{"formula": "ordered InP₀.₈As₀.₂", "sg": "R3m", "xc": "DFT-PBE", "volume [Å³ per atom]": 27.1}
{"formula": "ordered In₀.₅Ga₀.₅P₀.₅As₀.₅", "sg": "Pm", "xc": "DFT-PBEsol", "volume [Å³ per atom]": 23.9}
{"formula": "cubic lithium antimonide", "xc": "MACE-MPA-0 (machine-learned potential)", "volume [Å³ per atom]": 17.6, "experimental value": "volume 17.75 Å³/atom (diffraction)"}
{"formula": "Al1 K1 O6 Zr2", "sg": "Amm2", "xc": "DFT (LDA)", "volume [Å³ per atom]": 17.4}
{"formula": "Co2 Mo2 Ni1 Si4", "sg": "P3m1", "xc": "DFT-PBEsol", "volume [Å³ per atom]": 13.4}
{"formula": "CuTaS3", "sg": "Pnma", "case": "+1.5% biaxial strain in the (001) plane", "xc": "DFT-r2SCAN", "volume [Å³ per atom]": 20.3, "experimental value": "unstrained CuTaS3 (Pnma): volume 19.80 Å³/atom (diffraction)"}
{"formula": "Cu1 In2 Li1 Te4", "sg": "I4̄", "case": "+2% (001) biaxial strain", "xc": "DFT-PBEsol", "volume [Å³ per atom]": 31.3}
{"formula": "PbSi2", "sg": "P3m1", "xc": "DFT-PBEsol", "volume [Å³ per atom]": 25.4}
{"formula": "ordered Si₀.₁₂₅Ge₀.₈₇₅", "sg": "Cm", "case": "+2% (010) biaxial strain", "xc": "DFT-PBE", "volume [Å³ per atom]": 24.2}
{"formula": "dicopper tin trisulfide", "sg": "Cc", "case": "-1.2% uniaxial deformation along [010]", "xc": "DFT-PBEsol", "volume [Å³ per atom]": 19.5, "experimental value": "unstrained Cu2SnS3 (Cc): volume 20.06 Å³/atom (293 K, diffraction)"}
{"formula": "O9 Pb3 Ti2 Zr1", "sg": "P4mm", "case": "+2.25% (001) biaxial strain", "xc": "MACE-MPA-0 (machine-learned potential)", "volume [Å³ per atom]": 14.2}
{"formula": "Pd1 Pt1 Si2 Ti2", "sg": "Pmn2₁", "case": "+1% (100) biaxial strain", "xc": "PET-OMAD-S (machine-learned potential)", "volume [Å³ per atom]": 14.6}
{"formula": "tantala", "sg": "I4/mmm", "xc": "SevenNet-0 (machine-learned potential)", "volume [Å³ per atom]": 19.3, "experimental value": "Ta2O5 (Pmmm): volume 12.73 Å³/atom (diffraction)"}
{"formula": "Fe2 Mn1", "sg": "C2/m", "case": "-2.25% uniaxial deformation along [100]", "xc": "MACE-MPA-0 (machine-learned potential)", "volume [Å³ per atom]": 10.6}
{"formula": "Ti2MoIrSi4", "sg": "Pm", "case": "-3% biaxial strain in the (001) plane", "xc": "DFT-PBE", "volume [Å³ per atom]": 14.2}
{"formula": "Co3 Fe1 Ni3 Pd1", "sg": "P4̄m2", "case": "-1.2% uniaxial deformation along [001]", "xc": "DFT-PBEsol", "volume [Å³ per atom]": 11.0}
{"formula": "B11 TiAg", "sg": "P4/nmm", "case": "P = 1.5 GPa", "xc": "EAM (force field)", "volume [Å³ per atom]": 17.4, "experimental value": "TiAg (P4/mmm) at ambient pressure: volume 17.17 Å³/atom (diffraction)"}
{"formula": "As4 Si3", "sg": "P6₃/m", "xc": "DFT-PBE", "volume [Å³ per atom]": 25.6}
{"formula": "Ga2AlP2As", "sg": "P3m1", "xc": "PET-MAD-S 1.6 (machine-learned potential)", "volume [Å³ per atom]": 21.1}
{"formula": "Ge2 Na6 Zn1", "sg": "C2/m", "xc": "optB88-vdW", "volume [Å³ per atom]": 25.0}
{"formula": "ordered Mg₀.₅Zn₀.₅O", "sg": "P3m1", "case": "-1.5% (0001) biaxial strain", "xc": "DFT-PBE", "volume [Å³ per atom]": 12.1}
{"formula": "ordered HgTe₀.₇₅Se₀.₂₅", "sg": "P4̄3m", "xc": "Stillinger-Weber (force field)", "volume [Å³ per atom]": 32.2}
{"formula": "Li2BiSbO6", "sg": "R3", "xc": "PET-OMAD-S (machine-learned potential)", "volume [Å³ per atom]": 11.9}
{"formula": "Cs2 I2 Ni3 P2", "sg": "Fmm2", "case": "-1% (100) biaxial strain", "xc": "PET-OMAD-S (machine-learned potential)", "volume [Å³ per atom]": 28.1}
{"formula": "W3MoSe6Te2", "sg": "P3m1", "xc": "DFT (LDA)", "volume [Å³ per atom]": 20.6}
{"formula": "ordered In₀.₇₅Ga₀.₂₅N", "sg": "P3m1", "case": "+2.4% (101̄0) biaxial strain", "xc": "CHGNet 0.3.0 (machine-learned potential)", "volume [Å³ per atom]": 15.3}
{"formula": "ordered Mg₀.₂Zn₀.₈O", "sg": "I4̄", "case": "-1% (001) biaxial strain", "xc": "rigid-ion Morse (force field)", "volume [Å³ per atom]": 11.7}
{"formula": "B2 Ni1 Pd1", "sg": "Pmn2₁", "xc": "PET-OMat-S (machine-learned potential)", "volume [Å³ per atom]": 9.4}
{"formula": "mercury(I) bromide", "sg": "I4/mmm", "case": "-1.6% uniaxial deformation along [100]", "xc": "rev-vdW-DF2", "volume [Å³ per atom]": 30.5, "experimental value": "unstrained HgBr (I4/mmm): volume 30.00 Å³/atom (diffraction)"}
{"formula": "CoAgCu4", "sg": "R-3m", "xc": "MACE-MPA-0 (machine-learned potential)", "remark": "doubtful: it relaxed to a cell whose proportions differ from the given one's by over 8%", "volume [Å³ per atom]": 15.6}
{"formula": "La1 Na1 O6 Ti1 Zr1", "sg": "P2/m", "xc": "PBE+U", "volume [Å³ per atom]": 12.9}
{"formula": "Co2 Ni1", "sg": "Cm", "case": "+2% uniaxial deformation along [001]", "xc": "PET-OMat-S (machine-learned potential)", "volume [Å³ per atom]": 10.9}